r2SCAN+rVV10 run on calcite-type CrBO₃ finished: volume = 9 Å³ per atom [experiment: volume = 8.59 Å³/atom (diffraction)]
PBE run on Cs5CoO4 (I-4) finished: volume = 37 Å³ per atom
PBE run on Ta2VSiC (Cmcm) finished: volume = 14 Å³ per atom
r²SCAN run on Ru₂ZrSb (I4/mmm) finished: volume = 17 Å³ per atom
PBE run on HfMnIr₂ (Fm-3m) finished: volume = 16 Å³ per atom
r2SCAN+rVV10 run on KAuSe₂ (P4/mbm) finished: volume = 27 Å³ per atom [experiment: volume = 27.16 Å³/atom (diffraction)]
r²SCAN run on Si₂B₂O₇ (C2) finished: volume = 11 Å³ per atom
r²SCAN run on KVO₃ (C2/m) finished: volume = 16 Å³ per atom [experiment: KVO3 (Pbcm): volume = 15.87 Å³/atom (diffraction)]
r²SCAN run on Pb₂CuFeO₄ (C2/c) finished: volume = 15 Å³ per atom
HSE06 run on Sr2CdP2 (Cmc21) finished: volume = 27 Å³ per atom
r²SCAN run on K₅Cu₄Sn₄Sb₆ (R-3m), non-spin-polarized finished: volume = 31 Å³ per atom
r²SCAN run on CsCl-type HfPt finished: volume = 18 Å³ per atom [experiment: volume = 16.85 Å³/atom (diffraction)]
PBE run on Y4OsBr4 (C2/c), no spin finished: volume = 29 Å³ per atom
r2SCAN+U run on RbFePdF₆ (I-4) finished: volume = 17 Å³ per atom
r²SCAN run on Hf₂Re₂SiH₅ (P4/nmm) finished: volume = 10 Å³ per atom
r²SCAN run on Mn₃Mo₃O₈ (R3m) finished: volume = 11 Å³ per atom